DFT results

RbK5O2Cl2 (Amm2)
functional: r²SCAN+rVV10
ΔH_f: -1.60 eV/atom

F3 Fe2 K1 O3 Pb1 (No. 26)
functional: r²SCAN+U
largest atom-resolved magnetic moment: 3.81 μB
magnetization: 0.00 T
energetic preference for ferromagnetism over the lowest-lying alternative ordering: -263 meV per magnetic atom

barium mercury oxide BaHgO2 (No. 194)
functional: r²SCANh
V/N: 22.9 Å^3/atom
experiment: BaHgO2 (P6322): volume = 20.59 Å³/atom (diffraction)

Ruddlesden–Popper Cs2SnI2Cl2
functional: HSEsol
ΔH_f: -1.47 eV/atom

villiaumite (NaF)
functional: diffusion Monte Carlo on cohesion (with LDA's fixed nodes)
cohesive energy E_coh from diffusion quantum Monte Carlo: 3.98 eV/atom
experiment: cohesive energy = 182 kcal/mol (six-coordinate structure)

potassium iron oxide KFeO3 (No. 148)
functional: r2SCAN meta-GGA
net magnetization: 0.00 μB per atom

Li-Bi compound Li3Bi (No. 194)
functional: DFT (PBE)
ρ_calc: 4.50 g/cc
ΔE vs. competing phases: 7 meV/atom
cohesive energy of the solid: 2.38 eV/atom
experiment: Li3Bi (Fm-3m): density = 5.06 g/cm³

lead technetium oxide PbTcO3 (No. 167)
functional: r2SCAN meta-GGA
ρ_calc: 9.29 g/cc
cohesive energy of the solid: 5.02 eV/atom

sodium niobium oxide Na3NbO4 (No. 13)
functional: r2SCAN meta-GGA
ρ_calc: 3.90 g/cc
cohesive energy of the solid: 5.06 eV/atom
experiment: Na3NbO4 (form A, monoclinic, C2/m): density = 3.84 g/cm³ (X-ray density, Z = 8, X-ray powder diffraction)

manganese zinc phosphide Mn3ZnP2 (No. 115)
functional: r2SCAN meta-GGA
largest atom-resolved magnetic moment: 3.59 μB
magnetization: 0.41 T
magnitude of the spin polarisation P at the Fermi energy: 22 %
energetic preference for ferromagnetism over the lowest-lying alternative ordering: -212.9 meV per magnetic atom

barium manganese oxide BaMn2O5 (No. 166)
functional: r²SCAN+U
V/N: 12.7 Å^3/atom

actinium manganese oxide AcMn7O12 (No. 204), double counting: following, kelvin: 600
functional: PBEsol+DMFT at 600 K
proportion of states on the magnetic ions at the poorer edge of the DMFT band gap, defined as 0 if the gap is absent or set by a broad band: 0.0 %
mean persistent Mn moment (DMFT): 3.9 μB

tantalum boride TaB3 (No. 166)
functional: DFT (PBE)
ρ_calc: 9.86 g/cc
ΔE vs. competing phases: 12 meV/atom
cohesive energy of the solid: 7.21 eV/atom
total DOS at the Fermi energy: 0.07 per eV per atom

manganese cobalt rhodium arsenide MnCoRhAs (No. 216)
functional: r2SCAN meta-GGA
V/N: 13.2 Å^3/atom

Mn2 N3 P1 (No. 36)
functional: r²SCAN+rVV10
V/N: 10.9 Å^3/atom

chromium fluoride CrF3 (No. 167)
functional: HSE06 hybrid DFT
largest atom-resolved magnetic moment: 2.42 μB
magnetization: 0.00 T
energetic preference for ferromagnetism over the lowest-lying alternative ordering: -21 meV per magnetic atom
experiment: ordered moment = 3 μB (for Cr, 4.2 K)

Ag3SCl (R32)
functional: HSE06 hybrid DFT
calculated smallest direct gap: 2.04 eV

As2 Cu1 Ga3 Te2 (No. 115)
functional: r²SCAN with spin-orbit coupling
r2SCAN spin splitting at the valence band maximum: 2 meV
Rashba spin-orbit coupling strength at the top of the valence band in r2SCAN: 0.42 eV Å
CB-edge spin splitting Δ_c from r2SCAN: 0.000 meV
α_R (CBM, r2SCAN): 0.18 eV Å
fraction of the CBM spin texture along a single axis (r2SCAN): 50 %

thorium osmium germanide ThOs2Ge2 (No. 129)
functional: r2SCAN meta-GGA
net magnetization: 0.00 μB per atom

magnesium cobalt nickel hydride MgCoNi6H2 (No. 225)
functional: r2SCAN meta-GGA
V/N: 9.3 Å^3/atom

As2 Sn1 Te4 (No. 160)
functional: r²SCAN+rVV10
net magnetization: 0.00 μB per atom

NdMnCoSiC (C2/m)
functional: r2SCAN meta-GGA
ρ_calc: 6.80 g/cc
ΔE vs. competing phases: 30 meV/atom
total DOS at the Fermi energy: 0.33 per eV per atom

CuAlGe2N4 (Pc)
functional: HSE06 hybrid DFT
calculated smallest direct gap: 2.46 eV

iron cobalt silicide Fe7Co7Si2 (No. 215)
functional: r2SCAN meta-GGA
ΔH_f: -0.15 eV/atom